[EAM (force field)] B2 FeCo (remark: without LO-TO splitting): highest-frequency Γ mode without LO–TO splitting = 289 cm^-1
[DFT (PBE)] MgF2 (space group Pbcn) (remark: without LO-TO splitting): highest-frequency Γ mode without LO–TO splitting = 502 cm^-1 [lab value: MgF2 (P42/mnm): highest zone-centre phonon 515 cm⁻¹ (polarized Raman scattering at room temperature)]
[DFT (PBEsol)] rock-salt ScN (space group Fm-3m), +2% biaxial strain in the (001) plane, other dimensions held (remark: without LO-TO splitting): highest-frequency Γ mode without LO–TO splitting = 314 cm^-1 [lab value: ScN (Fm-3m): highest zone-centre phonon 340.7 cm⁻¹ (film, spectroscopic ellipsometry)]
[MACE-MPA-0+D3(BJ) (machine-learned potential)] 3C-SiC (space group F-43m), -1% biaxial strain in the (001) plane (remark: without LO-TO splitting): highest-frequency Γ mode without LO–TO splitting = 773 cm^-1 [lab value: unstrained SiC (3C (zinc blende), F-43m): highest zone-centre phonon 797.5 cm⁻¹ (292 K, FTIR reflectance)]
[PET-OMat-S (machine-learned potential)] SnHgLiSb2 (space group P-4m2) (remark: without LO-TO splitting): highest-frequency Γ mode without LO–TO splitting = 210 cm^-1
[SevenNet-l3i5+D3(BJ) (machine-learned potential)] MgTiSe3 (space group P4mm) (remark: without LO-TO splitting): highest-frequency Γ mode without LO–TO splitting = 423 cm^-1
[MACE-MPA-0 (machine-learned potential)] AlTiN2 (space group Pmmn) (remark: without LO-TO splitting): highest-frequency Γ mode without LO–TO splitting = 658 cm^-1
[DFT (PBEsol)] Ba2InVO6 (space group P4/mmm) (remark: without LO-TO splitting): highest-frequency Γ mode without LO–TO splitting = 733 cm^-1